First-principles data

Q: What does r2SCAN give for Ge3Si8C in Cm (-3% [100] uniaxial strain)?
A: The density of states within about 0.4 eV of the Fermi level is 0.063 states/eV per atom, the energy relative to the unstrained cell is 5.015 meV/atom and the uniaxial stress, positive in tension is -2.605 GPa.

Task: estimate the AM05 result for NbTaC2 in P-6 (under 7.5 GPa pressure).
Answer: density of states within about 0.4 eV of the Fermi level 0.531 states/eV per atom

Q: What does rev-vdW-DF2 give for TaNb3S4Se4 in P3m1 (remark: doubtful)?
A: The density of states within about 0.4 eV of the Fermi level is 0.692 states/eV per atom.

Task: estimate the PBEsol result for VHfO4 in Pc ((001) biaxial strain, ε = +2%).
Answer: density of states within about 0.4 eV of the Fermi level 0.361 states/eV per atom, spin polarisation near the Fermi level 97.93 %, largest spin moment on one atom 0.773 μB, energy relative to the unstrained cell 8.850 meV/atom and mean in-plane stress, positive in tension 6.952 GPa

Q: What does PBE give for Re2W2S7Se in Pm?
A: The density of states within about 0.4 eV of the Fermi level is 0.393 states/eV per atom.

Task: estimate the LDA result for NiPt7Ge2Si6 in Pm (-1.6% [100] uniaxial strain).
Answer: density of states within about 0.4 eV of the Fermi level 0.259 states/eV per atom, energy relative to the unstrained cell 2.631 meV/atom and uniaxial stress, positive in tension -3.549 GPa

Q: What does WC give for WRu3O8 in P2/m?
A: The density of states within about 0.4 eV of the Fermi level is 0.639 states/eV per atom.

Task: estimate the rev-vdW-DF2 result for W3NbSe8 in Pmm2 (remark: doubtful).
Answer: density of states within about 0.4 eV of the Fermi level 0.262 states/eV per atom

Task: estimate the LAK result for Ti3NbO8 in C2/m ((001) biaxial strain, ε = -2.4%) (remark: doubtful).
Answer: density of states within about 0.4 eV of the Fermi level 0.326 states/eV per atom

Q: What does LDA give for FeSb in Cmcm (-2.4% biaxial strain in the (001) plane, other dimensions held)?
A: The density of states within about 0.4 eV of the Fermi level is 0.810 states/eV per atom and the largest spin moment on one atom is 1.520 μB.

Q: What does LDA give for Ta3WS8 in Imm2 (-2.4% biaxial strain in the (010) plane)?
A: The density of states within about 0.4 eV of the Fermi level is 0.496 states/eV per atom, the energy relative to the unstrained cell is 18.68 meV/atom and the mean in-plane stress, positive in tension is -7.583 GPa.

Q: What does PBE give for Sn2GeSi4 in R3m?
A: The density of states within about 0.4 eV of the Fermi level is 0.145 states/eV per atom.

In experiments on YCo4B (P6/mmm), the ordered moment is 1.6 μB (for Co, the larger of two different cobalt moments).
Task: estimate the r2SCAN result for YCo4B in P6/mmm.
Answer: density of states within about 0.4 eV of the Fermi level 0.880 states/eV per atom, spin polarisation near the Fermi level -57.59 % and largest spin moment on one atom 1.899 μB

Q: What does PBE give for Cu5CdO6 in Cm?
A: The density of states within about 0.4 eV of the Fermi level is 0.982 states/eV per atom and the largest spin moment on one atom is 0.003 μB.

Q: What does r2SCAN+rVV10 give for W3GeO8 in Pmmm?
A: The density of states within about 0.4 eV of the Fermi level is 0.377 states/eV per atom.

Task: estimate the PBEsol result for SnSi11 in C222 ((001) biaxial strain, ε = -1.5%).
Answer: density of states within about 0.4 eV of the Fermi level 0.364 states/eV per atom and mean in-plane stress, positive in tension -3.302 GPa

Q: What does PBE give for Pt6FeSi in P4/mmm?
A: The density of states within about 0.4 eV of the Fermi level is 0.726 states/eV per atom and the largest spin moment on one atom is 3.353 μB.

Experimentally, unstrained MnTe2 (cubic, Pa-3) has an ordered moment of 5 μB (for Mn, 4.2 K).
Task: estimate the rev-vdW-DF2 result for MnTe2 (manganese ditelluride) in Pa-3 ((110) biaxial strain, ε = +3%).
Answer: density of states within about 0.4 eV of the Fermi level 0.776 states/eV per atom, spin polarisation near the Fermi level -23.60 % and largest spin moment on one atom 3.506 μB

Task: estimate the LDA result for MoCr2ZrN4 in P3m1 (P3m1 ordering, 6% unlike pairs).
Answer: density of states within about 0.4 eV of the Fermi level 0.589 states/eV per atom and energy relative to the P3m1 order with 12% unlike pairs 8.358 meV/atom

Q: What does PBEsol give for Zr4GeAs7 in Pm (fixed Zr4GeSb7 cell)?
A: The density of states within about 0.4 eV of the Fermi level is 0.320 states/eV per atom.

Task: estimate the MS2 result for Mo2ZrHfSi2 in Pmc2_1 ((001) biaxial strain, ε = +0.8%).
Answer: density of states within about 0.4 eV of the Fermi level 0.442 states/eV per atom

Task: estimate the r2SCAN result for TiZrSi4 in C2/m ((010) biaxial strain, ε = +0.5%).
Answer: density of states within about 0.4 eV of the Fermi level 0.278 states/eV per atom, energy relative to the unstrained cell 0.531 meV/atom and mean in-plane stress, positive in tension 1.242 GPa

Q: What does PBEsol give for Ta2Nb2MoRuN6 in P-6?
A: The density of states within about 0.4 eV of the Fermi level is 0.566 states/eV per atom.

Q: What does r2SCAN give for SbB5P6 in Amm2?
A: The density of states within about 0.4 eV of the Fermi level is 0.266 states/eV per atom.